| crystal | symmetry | system | method | remark | result | experiment |
|---|---|---|---|---|---|---|
| Si2Th3 | P4/mbm | - | r2SCAN+SOC | - | ΔE_f -0.7 eV per atom | formation enthalpy = -279.6 kJ/mol (298 K) |
| β-MoB2 | R-3m | - | GGA-PBEsol | - | cell volume per atom 9 Å³ per atom | MoB2 (P6/mmm): volume = 8.36 Å³/atom (diffraction) |
| cubic GeS | Fm-3m | - | MACE-MPA-0 (machine-learned potential) | - | ΔE_f -0.2 eV per atom | GeS (orthorhombic, Pnma): formation enthalpy = -69 kJ/mol |
| CCa3Se | Pm-3m | - | PET-OMat-S (machine-learned potential) | - | compression modulus 49 GPa | - |
| HV2 | C2/m | -1.5% biaxial strain in the (001) plane | PET-MAD-S 1.6 (machine-learned potential) | - | strain energy per atom 2.958 meV atom⁻¹; average in-plane stress (tensile positive) -3.351 GPa | - |
| L12 Fe3Pd | - | - | GGA-PBE | without LO-TO splitting | highest optical phonon frequency at Γ 293 cm-1 | - |
| Ga5P4As | R3m | - | GFN1-xTB (tight binding) | - | isotropic shear modulus μ (Hill approximation) 37.33 GPa; VRH-averaged elastic modulus E 94.33 GPa; elastic stiffness constant C11 122.3 GPa; elastic stiffness constant C12 42.69 GPa; elastic stiffness constant C13 34.40 GPa; elastic stiffness constant C33 130.6 GPa | - |
| ordered K0.5Na0.5Cl | P-3m1 | +1.5% biaxial strain in the (0001) plane | rev-vdW-DF2 | - | harmonic mean of the directional hole effective masses 1.448 m₀; strain energy per atom 1.557 meV atom⁻¹; average in-plane stress (tensile positive) 0.619 GPa | - |
| Al3GaN6Sc2 | Cm | - | GGA-PBE | - | mean bond length between the Sc site and its 4 nearest neighbours 2.083 Å | - |
| ordered Sc0.5In0.5N | R-3m | +1.5% uniaxial strain along [0001] | HSEsol+SOC | - | calculated bandgap energy 2.8 eV | - |
| C2GeO6 | C222 | - | PBE+U | - | calculated minimum vertical band gap 4.231 eV | - |
| La2Si3N4O3 | P-421m | - | MACE-MPA-0 (machine-learned potential) | - | ΔE_f -2.2 eV per atom | - |